Computed values

YNbO<sub>4</sub> (yttrium orthoniobate) (P2/c, #13) / LDA / average volume per atom 11.7 Å3/atom [experimental value: YNbO4 (C2/c): volume 12.22 Å³/atom (diffraction)]
ordered SrRhGe<sub>0.5</sub>Si<sub>0.5</sub> (P4mm, #99) / r2SCAN / formation enthalpy -0.81 eV/atom
AgF<sub>2</sub>H (P6<sub>3</sub>/mmc, #194), under +4.5% shear between [1-100] and [0001] / RS-DDH / calculated electronic band gap 6.16 eV
Zn<sub>2</sub>MgSrGe<sub>2</sub> (P-3m1, #164), under biaxial strain of -2.4% in the (0001) plane / PBEsol (remark: without LO-TO splitting) / highest phonon wavenumber at q = 0 (without LO–TO splitting) 244 cm⁻¹
HfHgN<sub>2</sub> (R-3m, #166) / PET-OMat-S (machine-learned potential) / lowest zone-centre optic mode frequency (negative when imaginary) 65.79 cm⁻¹
ordered Mg<sub>0.4</sub>Zn<sub>0.6</sub>S<sub>0.8</sub>Se<sub>0.2</sub> (Imm2, #44) / PBEsol / formation enthalpy -1.01 eV/atom
CuAlTe<sub>2</sub> (copper aluminium ditelluride) (R3m, #160), +3% uniaxial strain parallel to [1-100] / PET-OMAD-S (machine-learned potential) / lowest zone-centre optic mode frequency (negative when imaginary) 36.72 cm⁻¹
KRbPo (I-4m2, #119) / PBEsol / calculated electronic band gap 1.54 eV